Computed values

According to GGA-PBEsol, Bi4O7 in P-1 (-1.5% biaxial strain in the (100) plane) has a volume of 15.1 Å3/atom. In the lab, unstrained Bi4O7 (P-1) shows a volume of 15.47 Å³/atom (diffraction).
According to r²SCAN-L, WNbSi4 in P4/nmm, no. 129 has a heat of formation of -0.26 eV atom⁻¹.
According to GGA-PBEsol, half-Heusler ZrPtSn (-3% uniaxial strain along [001]) (remark: without LO-TO splitting) has a maximum zone-center phonon frequency (no LO-TO splitting) of 211 cm^-1.
At the r²SCAN level, LiZnSn in F-43m, no. 216 shows a crystallographic density Dx of 5.521 g cm⁻³, a ⟨dNN⟩ of 2.652 Å, a cell parameter a of 6.125 Å and an avg. NN distance at the Li site (8 neighbors) of 2.652 Å.
According to MACE-MPA-0+D3(BJ) (machine-learned potential), 1T-PtS2 (+2.25% shear strain between [1-100] and [0001]) (remark: without LO-TO splitting) has a maximum zone-center phonon frequency (no LO-TO splitting) of 326 cm^-1. Experimentally, PtS2 (P-3m1) has a highest zone-centre phonon of 343 cm⁻¹ (film, Raman).
At the PET-MAD-S 1.6 (machine-learned potential) level, HgZn3SeTe3 in R3m shows a wavenumber of the lowest-lying optical phonon at the Brillouin zone centre (negative if imaginary) of 23.04 cm^-1.
At the SevenNet-l3i5 (machine-learned potential) level, TiNb2CN2 in Cm shows a volume of 11.1 Å3/atom.
At the HSE12 level, Sr2Fe2OS2F2 in I4/mmm (remark: without LO-TO splitting) shows a maximum zone-center phonon frequency (no LO-TO splitting) of 496 cm^-1.
According to r²SCAN, GeSi10C in P3m1, no. 156 (-3% biaxial strain in the (0001) plane) (remark: without LO-TO splitting) has a maximum zone-center phonon frequency (no LO-TO splitting) of 735 cm^-1.
According to AFQMC, AgCNS in Cm has a crystal binding energy relative to isolated atoms of 4.310 eV atom⁻¹.
According to r²SCAN, LiHfIrSn in F-43m, no. 216 has a calculated electronic band gap of 2.01 eV.
At the r²SCAN level, Ti3VSi4 in Pmmm shows a density of electronic states g(E) within roughly 0.2 eV on either side of the Fermi level of 0.586 states/eV per atom.
At the r²SCAN+D3(BJ)-ATM level, V4GaC2P in P-6m2 shows a heat of formation of -0.73 eV atom⁻¹.
According to DSH+SOC, InGa6P7 in R3m, no. 160 (-2% biaxial strain in the (0001) plane) has a calculated smallest direct gap of 2.218 eV.
At the BLYP level, Zr8FeNi3 in P422, no. 89 (remark: doubtful: it includes the strain energy of another functional's geometry) shows a heat of formation of -0.28 eV atom⁻¹.
According to GGA-PBEsol, Rb3Sc2AlSb3H3 in R3, no. 146 has a heat of formation of -0.40 eV atom⁻¹.